hexagonal SrAgP in P6_3/mmc, #194 | MACE-MPA-0 (machine-learned potential) | volume 23.8 Å³ per atom [experiment: volume = 23.09 Å³/atom (diffraction)]
211 MAX phase Ta2AlC, +2.4% equibiaxial strain in (10-10) | PBEsol | calculated band gap 0.00 eV [experiment: unstrained Ta2AlC (211 MAX phase, P63/mmc): band gap = 0 eV (a metal, no gap)]
tetragonal Ti2Ru3 in I4/mmm, #139 | r²SCAN-L (remark: doubtful: it includes the strain energy of another functional's geometry) | formation energy -0.48 eV per atom
Cd5SSe4 in I-4 | r2SCAN | calculated smallest direct gap 1.127 eV
CaH2 in Fm-3m | LDA | volume 12.4 Å³ per atom [experiment: CaH2 (Pnma): volume = 11.98 Å³/atom (diffraction)]
tetragonal Co3RuPd4Si4 in I-42m, #121 | AM05 | density of states within about 0.4 eV of the Fermi level 0.889 states/eV per atom | spin polarisation near the Fermi level -30.40 % | largest spin moment on one atom 0.684 μB
triclinic SrAs2S4 in P1, #1 | r2SCAN | formation energy -0.81 eV per atom
In3AlN2SbP in Cm | HSE06 | volume 20.6 Å³ per atom